{"formula": "MnSr2O3", "sg": "No. 71", "case": "uniaxial strain ε = +0.5% along [010]", "xc": "HSE06 hybrid DFT", "calculated band gap [eV]": 0.00}
{"formula": "Ta2Mg2O7", "sg": "No. 12", "xc": "MACE-MPA-0 (machine-learned potential)", "volume [Å³ per atom]": 14.1}
{"formula": "SrLi2I4", "sg": "No. 12", "xc": "DFT (PBEsol)", "volume [Å³ per atom]": 37.6}
{"formula": "SnGe3", "sg": "Imm2", "xc": "HSE06 hybrid DFT", "calculated band gap [eV]": 0.00}
{"formula": "ordered PbSi0.5Ge1.5", "sg": "No. 156", "xc": "DFT-LDA", "volume [Å³ per atom]": 27.0}
{"formula": "AlB3N4", "sg": "No. 115", "xc": "r2SCAN meta-GGA", "lattice constant a [Å]": 2.671, "lattice constant c [Å]": 7.766, "density [g/cm³]": 3.461, "mean distance to the nearest neighbour [Å]": 1.626, "shortest distance from Al to its first shell of neighbours [Å]": 1.813, "longest distance from Al to its first shell of neighbours [Å]": 1.813}
{"formula": "W2TaB6", "sg": "No. 166", "xc": "DFT (PBEsol)", "bulk modulus [GPa]": 323}
{"formula": "ordered In0.5Al0.25Ga0.25Se", "sg": "No. 1", "case": "(001) in-plane biaxial strain of -1.6%", "xc": "sX-LDA", "calculated smallest direct gap [eV]": 1.013}
{"formula": "SnIrCuS4", "sg": "No. 74", "xc": "r2SCAN meta-GGA", "hole mass (harmonic mean over directions) [m_e]": 0.663}
{"formula": "HfIrPtAu", "sg": "Pmmm", "xc": "PET-OMat-S (machine-learned potential)", "shear modulus (Hill average) [GPa]": 91.76, "Young's modulus (Hill average) [GPa]": 241.0, "Poisson's ratio (Hill average)": 0.313, "longitudinal speed of sound in a polycrystal [km/s]": 4.210, "transverse speed of sound in a polycrystal [km/s]": 2.194, "elastic Debye temperature [K]": 286.5}
{"formula": "Hf2CoN", "sg": "Cmcm", "case": "-1.6% uniaxial strain along [010]", "xc": "r2SCAN meta-GGA", "longest distance from Co to its first shell of neighbours [Å]": 2.835, "mean transverse strain [%]": 0.503}
{"formula": "SnInF5", "sg": "No. 71", "case": "(001) in-plane biaxial strain of -0.75%", "xc": "HSE06 hybrid DFT", "calculated band gap [eV]": 3.03}
{"formula": "PbSnMg2PAs3", "sg": "No. 1", "xc": "r2SCAN meta-GGA", "density [g/cm³]": 4.719, "mean distance to the nearest neighbour [Å]": 2.580, "lattice constant a [Å]": 6.053, "lattice constant b [Å]": 6.096, "lattice constant c [Å]": 7.376, "mean distance from Sn to its 4 nearest neighbours [Å]": 2.594}
{"formula": "Cu4PtMg", "sg": "No. 216", "xc": "DFT-LDA", "formation energy [eV per atom]": -0.21}
{"formula": "Ni2YGe2", "sg": "No. 139", "xc": "HSE06 hybrid DFT", "calculated band gap [eV]": 0.00}
{"formula": "Nb2Zr2CN3", "sg": "No. 65", "xc": "DFT (PBEsol)", "elastic Debye temperature [K]": 685.5}
{"formula": "Al2Ru4WTi", "sg": "No. 123", "xc": "GAM", "formation energy [eV per atom]": -0.63}
{"formula": "AgSrPO4", "sg": "No. 82", "xc": "r2SCAN meta-GGA", "hole mass (harmonic mean over directions) [m_e]": 6.619}
{"formula": "AlAgSe2", "sg": "No. 156", "case": "uniaxial strain ε = +1.5% along [1-100]", "xc": "r2SCAN meta-GGA", "volume [Å³ per atom]": 21.5, "experiment": "unstrained AlAgSe2 (I-42d): volume 23.83 Å³/atom (diffraction)"}
{"formula": "Hg4BeSe5", "sg": "No. 82", "xc": "N12", "remark": "without LO-TO splitting", "highest zone-center phonon [cm⁻¹]": 471}
{"formula": "MgZr2O5", "sg": "Cmcm", "xc": "DFT (PBEsol)", "calculated band gap [eV]": 4.34}
{"formula": "Al3PtRh2", "sg": "No. 123", "xc": "optB88-vdW", "calculated band gap [eV]": 0.00}
{"formula": "ordered Cd0.5Zn0.5S0.5Se0.5", "sg": "No. 6", "xc": "PET-OMAD-S (machine-learned potential)", "volume [Å³ per atom]": 23.4}
{"formula": "BiMgSbF8", "sg": "No. 8", "xc": "LAK", "calculated smallest direct gap [eV]": 5.108}